DD-PBE0 run on ZnMoO₄ (C2/m, #12), Cl at the O position (Cl_O) (site 3 of 5), substitution level 1/16 finished: calculated maximum gap around the Fermi energy = 3.604 eV, calculated gap between the highest occupied and lowest unoccupied levels = 3.604 eV, net spin magnetic moment per cell = 1 μB, maximum local spin moment = 0.502 μB; vs lab value: undoped ZnMoO4 (wolframite, P2/c): band gap 3.22 eV
hybrid DFT (HSE06) run on Ca2Ta2O7 (Fd-3m), Fe substituting for Ca, 1 in 8 (remark: doubtful) finished: calculated maximum gap around the Fermi energy = 2.578 eV
GW (G0W0@HSE06) run on Rb₃ZnH₅ (I4/mcm, #140) finished: calculated maximum gap around the Fermi energy = 5.929 eV, calculated gap between the highest occupied and lowest unoccupied levels = 5.929 eV
DFT (r2SCAN) run on Cd₃Zn₃S₄Te₂ (P3m1, #156), Hg at the Zn position (Hg_Zn) (site 3 of 3), substitution level 1/12 finished: calculated maximum gap around the Fermi energy = 0.596 eV, calculated gap between the highest occupied and lowest unoccupied levels = 0.596 eV
hybrid DFT (HSE06) run on Tl₃TiOF₅ (P1, #1), neutral Tl vacancy (V_Tl) (site 3 of 3), calculated in a cell of 30 atoms finished: calculated maximum gap around the Fermi energy = 2.703 eV, calculated gap between the highest occupied and lowest unoccupied levels = 1.591 eV, net spin magnetic moment per cell = 1 μB, maximum local spin moment = 0.253 μB
DFT (r2SCAN) run on Ag₂HgO₄ (I4₁/a, #88), Zn at the Ag position (Zn_Ag), substitution level 1/8 (remark: doubtful) finished: calculated maximum gap around the Fermi energy = 0.493 eV
DFT (LDA) run on K₂As₃ (Fmmm, #69) finished: calculated maximum gap around the Fermi energy = 0.227 eV, calculated gap between the highest occupied and lowest unoccupied levels = 0.227 eV
HLE17 run on ZrS₂I₂, nanosheet finished: calculated maximum gap around the Fermi energy = 1.702 eV, calculated gap between the highest occupied and lowest unoccupied levels = 1.702 eV
DFT (r2SCAN) run on HP2-SiS2 (P21/c), Ge substituting for Si (site 1 of 3), 1 in 12 finished: calculated maximum gap around the Fermi energy = 2.949 eV, calculated gap between the highest occupied and lowest unoccupied levels = 2.949 eV
r2SCAN+rVV10 run on ordered Mg₀.₂₅Cd₀.₁₂₅Zn₀.₆₂₅O (R3m, #160), neutral Cu interstitial defect (Cuᵢ), calculated in a cell of 48 atoms finished: calculated maximum gap around the Fermi energy = 0.254 eV, calculated gap between the highest occupied and lowest unoccupied levels = 0.000 eV
hybrid DFT (HSE06) run on In₃Al₄N₇ (Imm2, #44) finished: calculated maximum gap around the Fermi energy = 1.948 eV, calculated gap between the highest occupied and lowest unoccupied levels = 1.948 eV
hybrid DFT (HSE06) run on Fr₄AuBr₃ (Cmmm, #65), Cu at the Au position (Cu_Au), substitution level 1/4 finished: calculated maximum gap around the Fermi energy = 2.671 eV, calculated gap between the highest occupied and lowest unoccupied levels = 2.671 eV
DD-PBE0 run on SiC (P3m1, #156), Ge at the C position (Ge_C) (site 1 of 5), substitution level 1/35 finished: calculated maximum gap around the Fermi energy = 2.350 eV, calculated gap between the highest occupied and lowest unoccupied levels = 2.350 eV; vs lab value: undoped SiC (phase not stated): band gap 3.2 eV
BEEF-vdW run on Ga6P3As2Sb (Pm) finished: calculated maximum gap around the Fermi energy = 0.445 eV, calculated gap between the highest occupied and lowest unoccupied levels = 0.445 eV
WC run on delafossite AgAlO2 (R-3m), Ni substituting for Al, 1 in 7 finished: calculated maximum gap around the Fermi energy = 0.691 eV, calculated gap between the highest occupied and lowest unoccupied levels = 0.000 eV; vs lab value: undoped AgAlO2 (R-3m): optical gap 3.6 eV (powder, diffuse reflectance)
hybrid DFT (HSE06) run on ordered In₀.₅Ga₀.₅As (R3, #146), neutral As vacancy (V_As) (site 1 of 4), calculated in a cell of 32 atoms finished: calculated maximum gap around the Fermi energy = 0.514 eV, calculated gap between the highest occupied and lowest unoccupied levels = 0.000 eV; vs lab value: In0.5Ga0.5As (alloy): band gap 0.8 eV (polycrystal, 100 K, direct, n = 5e16 to 2.5e18 cm-3, photoconductivity)
DSH run on zinc-blende BP finished: calculated maximum gap around the Fermi energy = 1.970 eV, calculated gap between the highest occupied and lowest unoccupied levels = 1.970 eV; vs lab value: band gap 2.0 eV (adamantine, 300 K)
hybrid DFT (HSE06) run on CrMnO₄ (Cmcm, #63), Sc at the Cr position (Sc_Cr), substitution level 1/6 (remark: not the ground state; doubtful: the cell's symmetry or starting geometry may have kept it from a lower structure) finished: calculated maximum gap around the Fermi energy = 1.590 eV, calculated gap between the highest occupied and lowest unoccupied levels = 1.590 eV
r2SCAN+rVV10 run on Ba2YO3F (P4/nmm), Rb substituting for Ba (5-fold site), 1 in 8 (remark: doubtful: the moment doesn't fit the electron count, so bands are partly filled on this k-mesh) finished: calculated maximum gap around the Fermi energy = 3.864 eV, calculated gap between the highest occupied and lowest unoccupied levels = 0.000 eV
SOGGA11 run on majindeite (Mg₂Mo₃O₈), In at the Mo position (In_Mo), substitution level 1/6 finished: calculated maximum gap around the Fermi energy = 0.389 eV, calculated gap between the highest occupied and lowest unoccupied levels = 0.000 eV
hybrid DFT (HSE06) run on Mg₂ZnBN₃ (P6₃/mmc, #194), neutral B vacancy (V_B), calculated in a cell of 42 atoms (remark: doubtful) finished: calculated maximum gap around the Fermi energy = 1.438 eV
hybrid DFT (HSE06) run on ZnReF₆ (R-3, #148), O at the F position (O_F), 16.7% O doping finished: calculated maximum gap around the Fermi energy = 2.222 eV, calculated gap between the highest occupied and lowest unoccupied levels = 2.016 eV, net spin magnetic moment per cell = 2 μB, maximum local spin moment = 0.972 μB
hybrid DFT (HSE06) run on scheelite-type HfGeO₄ finished: calculated maximum gap around the Fermi energy = 6.230 eV, calculated gap between the highest occupied and lowest unoccupied levels = 6.230 eV
hybrid DFT (HSE06) run on AgBC₄N₄ (P-43m, #215), Cr at the B position (Cr_B), substitution level 1/4 finished: calculated maximum gap around the Fermi energy = 1.826 eV, calculated gap between the highest occupied and lowest unoccupied levels = 1.074 eV, net spin magnetic moment per cell = 3 μB, maximum local spin moment = 2.806 μB
hybrid DFT (HSE06) run on RbBr₄ (P1, #1), Na at the Rb position (Na_Rb) (9-fold site), substitution level 1/6 finished: calculated maximum gap around the Fermi energy = 3.291 eV, calculated gap between the highest occupied and lowest unoccupied levels = 3.291 eV
hybrid DFT (HSE06) run on Ba3ZrTi2O9 (P-3m1) finished: calculated maximum gap around the Fermi energy = 3.595 eV, calculated gap between the highest occupied and lowest unoccupied levels = 3.595 eV
HISS run on CaGe₂O₅ (P-1, #2) finished: calculated maximum gap around the Fermi energy = 5.950 eV, calculated gap between the highest occupied and lowest unoccupied levels = 5.950 eV
hybrid DFT (HSE06) run on K₂Cd₂STe₂ (C2/m, #12), neutral O interstitial defect (Oᵢ), calculated in a cell of 28 atoms finished: calculated maximum gap around the Fermi energy = 2.099 eV, calculated gap between the highest occupied and lowest unoccupied levels = 2.099 eV
HISS run on Ag₂HgGeS₃Te (Cm, #8), Bi at the Te position (Bi_Te), substitution level 1/4 finished: calculated maximum gap around the Fermi energy = 0.942 eV, calculated gap between the highest occupied and lowest unoccupied levels = 0.942 eV, net spin magnetic moment per cell = 1 μB, maximum local spin moment = 0.303 μB
DFT-PBEsol run on Sc2GeO5 (C2/c) finished: calculated maximum gap around the Fermi energy = 4.227 eV, calculated gap between the highest occupied and lowest unoccupied levels = 4.227 eV
hybrid DFT (HSE06) run on InGa₂Al₄P₇ (Imm2, #44), neutral Ga vacancy (V_Ga) (site 1 of 2), calculated in a cell of 28 atoms finished: calculated maximum gap around the Fermi energy = 0.982 eV, calculated gap between the highest occupied and lowest unoccupied levels = 0.000 eV
r2SCAN+rVV10 run on CsH₆AsC₂Se₂ (C2/c, #15), neutral As vacancy (V_As), calculated in a cell of 48 atoms finished: calculated maximum gap around the Fermi energy = 1.087 eV, calculated gap between the highest occupied and lowest unoccupied levels = 1.087 eV